crystal & space group & system & method & remark & ΔH_f [eV/atom] & expt. \\
\hline
GaAl₂AsSb₂ & P3m1, #156 & - & DFT (PBE) & - & -0.2 & - \\
AgSe & F-43m & - & MACE-MPA-0 (machine-learned potential) & - & 0.1 & - \\
α-lithium metaaluminate & - & - & DFT (PBE) & - & -2.7 & LiAlO2 (P41212): formation enthalpy = -1190 kJ/mol (298 K, Kubaschewski's thermochemical tables) \\
Li₂Mg & I4/mmm, #139 & - & vdW-DF-C09 & - & 0.0 & - \\
ScBN₂ & Pmc2₁, #26 & - & DFT (PBEsol) & - & -1.1 & - \\
AlGa₃P₂As₂ & Pm, #6 & - & DFT (PBEsol) & - & -0.4 & - \\
HfTiNbN3 & I4mm & - & MACE-MPA-0 (machine-learned potential) & - & -1.5 & - \\
orthorhombic palladium monosilicide & - & - & SevenNet-0 (machine-learned potential) & doubtful: it relaxed to a cell whose proportions differ from the given one's by over 8% & -0.6 & formation enthalpy = -57.7 kJ/mol (298 K) \\
Hf₄Tl₃ & P6/mmm, #191 & - & DFT-LDA & doubtful: it includes the strain energy of another functional's geometry & 0.1 & - \\
Al₄AsPSb₂ & Cm, #8 & - & DFT (PBE) & - & -0.3 & - \\
Ge₃Si₇ & Imm2, #44 & - & DFT (PBEsol) & doubtful: it includes the strain energy of another functional's geometry & 0.0 & - \\
SnGeSe₂ & Pmc2₁, #26 & isolated sheet, 1-layer slab & DFT-LDA & doubtful: it includes the strain energy of another functional's geometry & -0.1 & - \\
YScNb₂O₈ & P2, #3 & - & SevenNet-0 (machine-learned potential) & - & -3.1 & - \\
wurtzite InAs & P63mc & - & DFT-LDA & doubtful: it includes the strain energy of another functional's geometry & -0.2 & InAs (F-43m): formation enthalpy = -58.6 kJ/mol (298 K) \\
tetradymite-type Sb₂SeTe₂ & - & - & r2SCAN+D4 & - & -0.2 & - \\
spinel CdIn2O4 & Fd-3m & - & DFT (r2SCAN) & doubtful: it includes the strain energy of another functional's geometry & -1.7 & - \\